Simulation summary

Sc$_{2}$IrPd in P4/mmm was studied in PBEsol, where its lowest Γ-point phonon frequency excluding acoustic modes (imaginary reported as negative) equals 92.91 1/cm. Within HSE06, Cu$_{3}$Pt in Pm$\bar{3}$m is found to have an average volume per atom of 12.8 Å³/atom. Within B3PW91, Cs$_{2}$CaCl$_{2}$I$_{2}$ in I4/mmm (+1.5% uniaxial deformation along [100]) is found to have a theoretical lowest direct bandgap of 5.784 eV. MgIn2GeN4 in I-42m (-1.5% biaxial strain in the (100) plane) was studied in PET-OMAD-S (machine-learned potential), where its lowest Γ-point phonon frequency excluding acoustic modes (imaginary reported as negative) equals 134.2 1/cm. Within DD-r2SCANH, BaTiN2 in P4/nmm (with the lattice vectors of BaHfN2) is found to have a theoretical band gap of 1.85 eV. Within PBEsol, MgZn2Se3 in P31m is found to have a directionally averaged hole effective mass (harmonic mean) of 0.337 m_e, a Hill shear modulus of 21.68 GPa, a Hill-averaged Young's modulus of 57.82 GPa, an elastic stiffness constant C$_{11}$ of 88.34 GPa and an elastic stiffness constant C$_{12}$ of 45.59 GPa. Hf2AlN MAX phase in P63/mmc was studied in RPA@PBEsol (remark: doubtful: it includes the strain energy of another functional's geometry), where its formation energy per atom equals -1.05 eV per atom. zinc-blende CdSe in F-43m (-3% biaxial strain in the (110) plane, other dimensions held) was studied in bond-order (force field), where its elastic strain energy equals 22.26 meV per atom and its avg. in-plane stress (+ = tension) equals -4.703 GPa. BaPtGa$_{2}$ in R$\bar{3}$m was studied in HSE06, where its theoretical band gap equals 0.00 eV. Within HSE06, Li3SbS4 in I-42m (remark: doubtful: it includes the strain energy of another functional's geometry) is found to have a formation energy per atom of -0.93 eV per atom. Within PET-OMat-S (machine-learned potential), Pb$_{6}$S$_{3}$SeTe$_{2}$ in C2/m (strained +5.4% in shear between [010] and [100]) (remark: without LO-TO splitting) is found to have a highest phonon wavenumber at q = 0 (without LO–TO splitting) of 190 1/cm. Within optB88-vdW, fluorite-type PtSn$_{2}$ (biaxially strained by +2% in the (111) plane, cell otherwise fixed) (remark: without LO-TO splitting) is found to have a highest phonon wavenumber at q = 0 (without LO–TO splitting) of 120 1/cm. LaPd$_{2}$SbAs in Cmcm was studied in rev-vdW-DF2, where its near-Fermi-level density of states (DOS, window half-width ≈ 0.2 eV) equals 0.327 states/eV per atom. Rh$_{2}$PdAuNi$_{4}$Ge$_{4}$ in I4mm (under biaxial strain of -0.8% in the (001) plane) was studied in PBEsol, where its near-Fermi-level density of states (DOS, window half-width ≈ 0.4 eV) equals 0.298 states/eV per atom, its elastic strain energy equals 1.484 meV per atom and its avg. in-plane stress (+ = tension) equals -2.234 GPa. Sc4HfTiIr6 in C2/m (-0.5% biaxial strain in the (100) plane) was studied in r2SCAN, where its lowest Γ-point phonon frequency excluding acoustic modes (imaginary reported as negative) equals 60.12 1/cm. Within PET-MAD-S 1.6 (machine-learned potential), TaNb$_{2}$Si$_{3}$C$_{6}$ in P3m1 is found to have a Hill shear modulus of 105.8 GPa, a Hill-averaged Young's modulus of 270.5 GPa, an elastic stiffness constant C$_{11}$ of 365.7 GPa, an elastic stiffness constant C$_{12}$ of 97.21 GPa, an elastic stiffness constant C$_{13}$ of 122.7 GPa and an elastic stiffness constant C$_{33}$ of 422.3 GPa. NiSn in Cmcm was studied in BEEF-vdW, where its theoretical band gap equals 0.00 eV. romarchite (tin monoxide) (-1% uniaxial deformation along [110]) was studied in HSE06+D3(BJ), where its near-Fermi-level density of states (DOS, window half-width ≈ 0.2 eV) equals 0.036 states/eV per atom, its elastic strain energy equals 1.033 meV per atom and its uniaxial stress (+ tensile, − compressive) equals -2.030 GPa. VTaSi in P4/nmm was studied in PBEsol, where its (ρλ)_c equals 22.04 10⁻¹⁶ Ω m². AuIn in P6$_{3}$/mmc was studied in HSEsol+SOC, where its average volume per atom equals 21.5 Å³/atom. Within HSE06, Bi2O2Se in I4/mmm is found to have an average volume per atom of 18.4 Å³/atom. When it is measured, the volume is 18.49 Å³/atom (diffraction). Within r2SCAN, Cs$_{3}$Rb$_{3}$ZnHg$_{2}$Te$_{3}$ in Imm2 (remark: doubtful) is found to have a directionally averaged hole effective mass (harmonic mean) of 1.681 m_e. CsTlCu$_{2}$Br$_{3}$Cl in P1 was studied in PBEsol, where its lowest Γ-point phonon frequency excluding acoustic modes (imaginary reported as negative) equals 18.67 1/cm, its orientationally averaged electronic relative permittivity ε$_{r}$,∞ equals 3.830 and its directionally averaged long-wavelength refractive index equals 1.957. YTiRuAg in P4mm (constrained to the YScRuAg lattice) was studied in LDA, where its near-Fermi-level density of states (DOS, window half-width ≈ 0.2 eV) equals 0.868 states/eV per atom and its average electron speed at the Fermi level equals 3.080 10⁵ m/s.